DFT results

BaAg2TiS4 [No. 121] by r²SCAN => mean atomic volume 24.1 Å3/atom
MgV4O5 [No. 87] by r2SCAN+U => mean atomic volume 9.9 Å3/atom
copper dibromide (CuBr2) [No. 14] by r2SCAN+rVV10 => mean atomic volume 24.1 Å3/atom; vs lab value: CuBr2 (C2/m): volume = 25.58 Å³/atom (293 K, diffraction)
ZrTcB4 [Cmmm] by r²SCAN => mean atomic volume 9.6 Å3/atom